{"compound": "trigonal BeS2Zn", "space_group": "P3m1, No. 156", "system": "+3% biaxial strain in the (0001) plane, other dimensions held", "method": "GGA-PBE", "static dielectric constant ε0": 9.0}
{"compound": "Cs4Br3Cl", "space_group": "Im-3m", "method": "r2SCAN+D4", "static dielectric constant ε0": 7.5}
{"compound": "rhombohedral sodium indate", "space_group": "R-3m, No. 166", "system": "+2.4% biaxial strain in the (0001) plane, other dimensions held", "method": "GGA-PBE", "static dielectric constant ε0": 12.9}
{"compound": "wurtzite aluminum antimonide", "space_group": "P6_3mc, No. 186", "system": "+2.4% biaxial strain in the (0001) plane, other dimensions held", "method": "GGA-PBE", "remark": "doubtful", "static dielectric constant ε0": 14.0, "experiment": "unstrained AlSb (zincblende, F-43m): static permittivity = 11"}
{"compound": "trigonal ordered AlP0.5As0.5", "space_group": "P3m1, No. 156", "system": "+1.5% uniaxial strain along [11-20], other dimensions held", "method": "r2SCAN meta-GGA", "static dielectric constant ε0": 10.0}
{"compound": "hexagonal magnesium sulphide", "space_group": "P6_3mc, No. 186", "method": "r2SCAN meta-GGA", "static dielectric constant ε0": 6.3, "experiment": "MgS (rock salt, Fm-3m): static permittivity = 11"}
{"compound": "zinc-blende AlAs", "space_group": "F-43m", "system": "at 6 GPa", "method": "PBE+D3(BJ)", "static dielectric constant ε0": 10.7, "experiment": "AlAs (F-43m) at ambient pressure: static permittivity = 10.06 (300 K, derived from the measured refractive index)"}
{"compound": "A-type lanthana", "system": "-2% uniaxial strain along [0001]", "method": "GGA-PBE", "static dielectric constant ε0": 30.5, "experiment": "unstrained La2O3 (hexagonal, P-3m1): static permittivity = 30"}
{"compound": "trigonal ordered Sc0.5In0.5N", "space_group": "P3m1, No. 156", "method": "GGA-PBEsol", "static dielectric constant ε0": 13.0}
{"compound": "HfZrO4", "space_group": "P-4m2", "system": "+0.5% biaxial strain in the (001) plane", "method": "GGA-PBEsol", "static dielectric constant ε0": 67.5, "experiment": "Hf0.5Zr0.5O2 (alloy, mixed orthorhombic/tetragonal): static permittivity = 36 (298 K, 10 nm ALD film, oxygen-rich (10 s ozone dose), 1 kHz, zero bias, small-signal capacitance)"}
{"compound": "wurtzite boron nitride", "system": "+3% biaxial strain in the (0001) plane, other dimensions held", "method": "GGA-PBEsol", "static dielectric constant ε0": 7.1, "experiment": "unstrained BN (hexagonal, P63/mmc): static permittivity = 4.08 (ceramic, 298 K, at 1 MHz)"}
{"compound": "Sn4Se5S3", "space_group": "Cm", "system": "+4.5% uniaxial strain along [001], other dimensions held", "method": "PBE+D3(BJ)", "remark": "doubtful", "static dielectric constant ε0": 17.3}
{"compound": "hexagonal actinium trichloride", "space_group": "P6_3/m, No. 176", "method": "GGA-PBEsol", "static dielectric constant ε0": 8.1}
{"compound": "alpha-GaHO2", "method": "GGA-PBEsol", "static dielectric constant ε0": 11.6}
{"compound": "cubic Ba2O6TiZr", "space_group": "Fm-3m, No. 225", "system": "at 7.5 GPa", "method": "GGA-PBE", "static dielectric constant ε0": 77.0}
{"compound": "Li2ZrTeO6", "space_group": "R3", "system": "-1.6% biaxial strain in the (0001) plane", "method": "GGA-PBE", "static dielectric constant ε0": 20.8}
{"compound": "monoclinic CdMgS4Zn2", "space_group": "Pm, No. 6", "method": "GGA-PBEsol", "static dielectric constant ε0": 8.7}
{"compound": "GeHfO4", "space_group": "Cmmm", "system": "on the lattice of GeTiO4", "method": "GGA-PBE", "static dielectric constant ε0": 17.1}
{"compound": "antifluorite Rb2S", "space_group": "Fm-3m", "system": "-3% biaxial strain in the (001) plane, other dimensions held", "method": "GGA-PBE", "static dielectric constant ε0": 5.9}
{"compound": "tetragonal ordered Rb0.5K0.5Cl", "space_group": "P4/mmm, No. 123", "system": "+1.5% uniaxial strain along [100], other dimensions held", "method": "GGA-PBE", "static dielectric constant ε0": 6.5}
{"compound": "W2SSe3", "space_group": "P3m1", "system": "+0.75% biaxial strain in the (0001) plane", "method": "PBE+D3(BJ)", "remark": "doubtful", "static dielectric constant ε0": 13.0}
{"compound": "trigonal HfO9Pb3Zr2", "space_group": "P3m1, No. 156", "method": "GGA-PBEsol", "static dielectric constant ε0": 48.9}
{"compound": "stishovite (silicon dioxide)", "space_group": "P4_2/mnm, No. 136", "method": "GGA-PBEsol", "static dielectric constant ε0": 10.6, "experiment": "SiO2 (phase not stated): static permittivity = 3.9"}
{"compound": "cubic barium fluoride", "system": "+0.8% uniaxial strain along [111]", "method": "GGA-PBE", "static dielectric constant ε0": 9.1, "experiment": "unstrained BaF2 (cubic, Fm-3m): static permittivity = 7.33 (at 2 MHz)"}
{"compound": "chalcopyrite beryllium silicon nitride", "space_group": "I-42d, No. 122", "system": "+0.8% uniaxial strain along [001]", "method": "GGA-PBEsol", "static dielectric constant ε0": 8.6}
{"compound": "cubic thallium(I) chloride", "space_group": "F-43m, No. 216", "method": "GGA-PBE", "static dielectric constant ε0": 6.9, "experiment": "TlCl (cubic, Pm-3m): static permittivity = 32.7"}
{"compound": "cubic ordered Ga0.75Al0.25N", "space_group": "P-43m, No. 215", "system": "+1% uniaxial strain along [111], other dimensions held", "method": "GGA-PBE", "static dielectric constant ε0": 10.4}
{"compound": "cubic HfNiSi", "space_group": "F-43m, No. 216", "system": "-1.5% biaxial strain in the (001) plane", "method": "GGA-PBEsol", "remark": "doubtful", "static dielectric constant ε0": 24.1}
{"compound": "rhombohedral AgF2Li", "space_group": "R-3m, No. 166", "system": "-3% uniaxial strain along [1-100]", "method": "GGA-PBE", "static dielectric constant ε0": 8.6}
{"compound": "wurtzite AlN", "space_group": "P63mc", "system": "-0.8% biaxial strain in the (10-10) plane", "method": "GGA-PBEsol", "static dielectric constant ε0": 8.5, "experiment": "unstrained AlN (P63mc): static permittivity = 8.9 (at 1 GHz)"}
{"compound": "tetragonal Al2As2GaP", "space_group": "I-4m2, No. 119", "method": "GGA-PBE", "static dielectric constant ε0": 12.5}
{"compound": "α-O8P2Sr3", "space_group": "R-3m, No. 166", "system": "+1.6% biaxial strain in the (0001) plane", "method": "DFT-LDA", "static dielectric constant ε0": 22.5}